Calculated properties

ScAgO₃ (scandium silver oxide) [P6₃cm], under 8 GPa by DFT-PBE → volumetric strain -4.768 %
SrHg₂ intermetallic [P6/mmm] by DFT-PBEsol → bulk elastic modulus 37 GPa
HgTe [F-43m] by revPBE+D3(BJ) → bulk elastic modulus 41 GPa [measured: bulk modulus = 43.7 GPa (single crystal, 290 K, from measured single-crystal stiffnesses)]
Cd₃InAlO₆ (cadmium indium aluminum oxide) [R3m], under 10 GPa by DFT-PBEsol → a-axis lattice constant 3.342 Å, c lattice constant 44.67 Å, mass per unit volume 6.629 g/cm3, average nearest-neighbour interatomic distance 2.074 Å
Zr₆CN₅ [C2/m], (010) plane strained biaxially by +1% by DFT-PBE → a-axis lattice constant 10.42 Å, b-axis lattice constant 4.598 Å, c lattice constant 6.594 Å, mass per unit volume 6.971 g/cm3, average nearest-neighbour interatomic distance 2.299 Å, shortest C–X distance (X in the first shell) 2.299 Å
SnPbSeTe [P4/mmm], uniaxial strain ε = -1.5% along [001] by DFT (LDA) → V/N 28.7 Å^3/atom
GaAl₅P₆ (gallium aluminum phosphide) [Cm], uniaxial strain ε = -1.6% along [010] by DFT (LDA) → calculated electronic band gap 1.35 eV
Sr₂SbF [P4/mmm] by DFT-PBEsol → formation energy from the elements -2.07 eV per atom
cubic perovskite cesium tin iodide by GW (G0W0 from PBE) → calculated electronic band gap 0.82 eV
Hf2TiVO8 [Cmm2] by DFT-PBEsol → formation energy from the elements -3.16 eV per atom
TaNbN₂ (tantalum niobium nitride) [Pm] by PET-OMat-S (machine-learned potential) → formation energy from the elements -1.12 eV per atom
Hf₄CN₃ [Cmmm], uniaxial strain ε = -1.5% along [100] by PET-MAD-S 1.6 (machine-learned potential) → V/N 11.8 Å^3/atom
B1 strontium oxide by DFT-PBEsol → V/N 16.8 Å^3/atom [measured: volume = 17.01 Å³/atom (diffraction)]
MnPS3 [C2/m], +2.25% uniaxial strain along [010] by PBE0 → net spin moment 0.00 Bohr magnetons per atom
VSnS₄ (vanadium tin sulfide) [P2/m], (100) plane strained biaxially by +1.5% by DFT (LDA) → net spin moment 0.12 Bohr magnetons per atom
Fe₂Co₃Pt₃ intermetallic [P4mm] by MS2 → electronic density of states near the Fermi level (within about 0.2 eV) 0.680 states/eV per atom, degree of spin polarisation around EF -43.64 %, maximum local spin moment 3.069 μB